DFT results

Crystal, Symmetry, Method, Remark, Result, observed
LiGe, P4/mmm, r²SCAN, -, magnetic moment per atom 0.00 Bohr magnetons per atom, -
ScIrAl, Cmcm, r²SCAN, -, mean atomic volume 17.1 A^3/atom, -
Cs3Sc3Zr2S10, Cm, r2SCAN+rVV10, without LO-TO splitting, highest optical phonon frequency at Γ 349 1/cm, -
TiCuGa, P63/mmc, r2SCAN+rVV10, -, largest site-resolved magnetic moment 0.52 Bohr magnetons; magnetisation μ_0M 0.00 T; Fermi-level spin polarization magnitude 0.0 %; energy gain of the FM state over the most stable alternative spin configuration -6 meV per magnetic atom, -
LuI3, P63/mmc, HSE06, -, theoretical direct band gap 2.98 eV, LuI3 (R-3): band gap 4.2 eV
Rh3InAs, P-6m2, "the learned potential PET-MAD, at its own relaxed structure and not DFT's", -, "equilibrium volume predicted by a machine-learned interatomic potential 16.71 A^3/atom; formation energy from a machine learning potential at its own optimized geometries -0.236 eV per atom; ML-potential decomposition energy (negative if stable, all structures relaxed with the same potential) 276 meV atom⁻¹", -
L12 FeNi3, -, r²SCAN, -, magnetic moment per atom 1.33 Bohr magnetons per atom, "saturation moment per atom 1.22 μB (single crystal, 300 K, atomically ordered, volume magnetization)"
WMoO6, Pm, HSE06, -, theoretical bandgap energy 2.83 eV, -
CsAlGeS4, I222, PBEsol, -, theoretical direct band gap 2.89 eV, -
Li12In4AsP7, C2, r²SCAN, -, magnetic moment per atom 0.00 Bohr magnetons per atom, -
LiAcAsH, P-6m2, HSE06, -, formation energy per atom -1.17 eV per atom, -
Cs2CaH4, I4/mmm, r2SCAN+rVV10, -, magnetic moment per atom 0.00 Bohr magnetons per atom, -
SrCu2Si2, I4/mmm, "r2SCAN, from the optical spectrum", -, ħω_p (Drude) 5.82 eV, -
strontium carbonate, R3m, r²SCAN, without LO-TO splitting, highest optical phonon frequency at Γ 1437 1/cm, "SrCO3 (Pnma): highest zone-centre phonon 1546 cm⁻¹ (298 K, Raman spectroscopy)"
LiCaLaCl6, P3, r2SCAN+rVV10, -, lowest optical phonon frequency ω_opt(Γ) 91 1/cm; maximum phonon frequency ω_max at Γ (with NAC) 294 1/cm; mean infrared-active phonon frequency 137 1/cm, -
Na2LuO2, R-3m, r2SCAN+rVV10, -, formation energy per atom -2.42 eV per atom, -